First-principles data

With SevenNet-0 (machine-learned potential), we obtain for Al4SbAs3 [P-43m] a mean atomic volume of 25.0 Å^3/atom.
Calculations on NbMoS4 [Pmma] with GFN1-xTB (tight binding) yield a mean atomic volume of 16.9 Å^3/atom.
With PET-MAD-S 1.6 (machine-learned potential), we obtain for cubic InN a mean atomic volume of 15.6 Å^3/atom. Measurements on InN (P63mc) find a volume of 15.39 Å³/atom (diffraction).
Calculations on η-AuSn4 [Ccce] with MACE-MPA-0 (machine-learned potential) yield a mean atomic volume of 26.2 Å^3/atom. In the lab, AuSn4 (Aea2) shows a volume of 24.84 Å³/atom (diffraction).
With rev-vdW-DF2, we obtain for Ta2PdS6 [C2/m] a mean atomic volume of 19.2 Å^3/atom. Experiment gives Ta2PdS6 (C2/m) a volume of 19.25 Å³/atom (diffraction).
With SevenNet-0 (machine-learned potential), we obtain for TaNbWP3 [Amm2] a mean atomic volume of 15.4 Å^3/atom.
With GGA-PBEsol, we obtain for TiSi [Fm-3m] a mean atomic volume of 16.0 Å^3/atom.
Calculations on alpha-cristobalite GeO2 [P41212] with SevenNet-0 (machine-learned potential) yield a mean atomic volume of 15.8 Å^3/atom. As measured, GeO2 (P42/mnm) has a volume of 9.26 Å³/atom (diffraction).
With r²SCAN+D3(BJ), we obtain for AlOCl [Pmmn] a mean atomic volume of 14.6 Å^3/atom. Measurements on AlOCl (Pmmn) find a volume of 16.71 Å³/atom (diffraction).
Calculations on trigonal Te [P3121] with r²SCAN+D3(BJ)-ATM yield a mean atomic volume of 34.8 Å^3/atom. In experiments on it, the volume is 34.00 Å³/atom (diffraction).
Calculations on MgZnV2F10 [C2] with LDA+U yield a mean atomic volume of 12.0 Å^3/atom.
Calculations on MnNiTe2 [P-3m1] with GGA-PBEsol yield a mean atomic volume of 18.9 Å^3/atom.